First-principles data

When the (110) surface of CaSeO3 (Pnma) (5.2 Å film) is calculated with PBE, the average nearest-neighbor distance is 1.824 Å, the geometric slab thickness excluding atomic radii is 4.615 Å and the minimum interatomic distance is 1.696 Å.

When a (100)-oriented ordered Hf0.5Ti0.5O2 surface (C2/m) (thickness t = 10.3 Å) is calculated with PBE, the average nearest-neighbor distance is 1.947 Å, the geometric slab thickness excluding atomic radii is 8.605 Å and the minimum interatomic distance is 1.864 Å.

We ran PBE on Se substituting for P in Sn4As3P (Pm-3m) (1 in 4) (remark: doubtful) and found that its ΔE_sub is -1.0 eV.

We ran PBE on a (001)-oriented cubic Na3SbSe4 surface (I-43m) (thickness t = 7.4 Å) and found that its IP is 5.9 eV.

We ran PBEsol on MoAs (I4_1md) and found that its ΔHf is -0.3 eV/atom.

When spherocobaltite (CoCO3) is calculated with PET-OMat-S (machine-learned potential) (remark: not the ground state), the cell volume per atom is 10 Å³/atom. Measurements on CoCO3 (R-3c) find a volume of 9.39 Å³/atom (diffraction).

When a (100)-oriented C54 TiSi2 surface (thickness t = 7.2 Å) is calculated with PET-OMat-S (machine-learned potential), the surface formation energy is 2.0 J/m².

We ran PBE+D3(BJ) on a 2D sheet of BiSbSeTe2 (C2/m) (1L) and found that its IP is 5.1 eV.

We ran HSEsol on a substitutional In impurity at the Zn site (In_{Zn}) (site 2 of 5) in CdZn5O6 (P3m1) (with 20% indium) (remark: doubtful) and found that its total spin moment ms of the cell is 0.280 Bohr magnetons and its maximum site-projected spin moment is 0.065 Bohr magnetons.

We ran PBE on Ir substituting for Pt (6-fold site) in KPt2Se3 (R-3m) (1 in 8) (remark: doubtful) and found that its total spin moment ms of the cell is 0.980 Bohr magnetons and its maximum site-projected spin moment is 0.298 Bohr magnetons.

We ran r2SCAN+D4 on a (110)-oriented AlB2P3 surface (Cmc2_1) (thickness t = 10.3 Å) and found that its electron affinity (EA) is 4.1 eV.

We ran PBE on the (010) surface of ScInN2 (Cmmm) (4.6 Å film) and found that its surface formation energy is 0.9 J/m².

When a (010)-oriented ordered TaAs0.5P0.5 surface (Imm2) (thickness t = 5.1 Å) is calculated with LDA, the D(E) averaged from about 0.2 eV below to about 0.2 eV above EF is 0.811 states/eV per atom.

We ran PBE0 on a (11-20)-oriented In2CS surface (R3m) (thickness t = 11.5 Å) and found that its IP is 5.4 eV.

We ran PBEsol+D3 on a neutral As-on-In antisite in InAlPAs (R3m) (28-atom cell) and found that its computed maximum gap around the Fermi energy is 0.560 eV and its computed ε(lowest unoccupied) − ε(highest occupied) is 0.560 eV.

When a (100)-oriented RuNiSnSi surface (Pmn2_1) (thickness t = 7.4 Å) is calculated with r2SCAN, the D(E) averaged from about 0.2 eV below to about 0.2 eV above EF is 0.439 states/eV per atom.

When the (100) surface of PtPdSn8 (C222) (6.5 Å film) is calculated with PBE, the D(E) averaged from about 0.2 eV below to about 0.2 eV above EF is 0.339 states/eV per atom.

We ran r2SCAN on a (100)-oriented TiW surface (Cmmm) (thickness t = 9.4 Å) and found that its electron work function is 3.8 eV.

When MnZnSe2 (P3m1) is calculated with PBEsol, the cell volume per atom is 23 Å³/atom.

When Y4HfZrO10 (Amm2) is calculated with r2SCAN, the ΔHf is -3.9 eV/atom.

We ran PBEsol on a (0001)-oriented GaInO3 surface (R-3) (thickness t = 9.4 Å) and found that its electron affinity (EA) is 4.5 eV.

We ran LDA on a substitutional Cd impurity at the Mg site (Cd_{Mg}) (site 3 of 3) in Mg5Al3 (C2) (with 20% cadmium) and found that its D(E) averaged from about 0.4 eV below to about 0.4 eV above EF is 0.402 states/eV per atom.

We ran PBEsol+D3(BJ) on neutral antisite Se on the Sb sublattice (Se_{Sb}) (next to 1 Se and 5 Te) in a sheet of BiSb3Se3Te3 (relative to the pure elements, supercell of 20 atoms) (remark: doubtful: it includes the strain energy of another functional's geometry) and found that its defect formation enthalpy ΔHf is 1.3 eV.

When Ga2AlAs2Sb (P3m1) is calculated with PBE (remark: doubtful), the elastic stiffness constant C44 is 31.34 GPa, the Poisson's ratio (Voigt–Reuss–Hill average) is 0.275, the HV (empirical estimate) is 4.566 GPa, the longitudinal wave velocity of the polycrystalline aggregate is 4.553 km s⁻¹, the transverse sound velocity vt of the polycrystalline aggregate is 2.536 km s⁻¹ and the Debye temperature from elastic wave velocities is 284.6 K.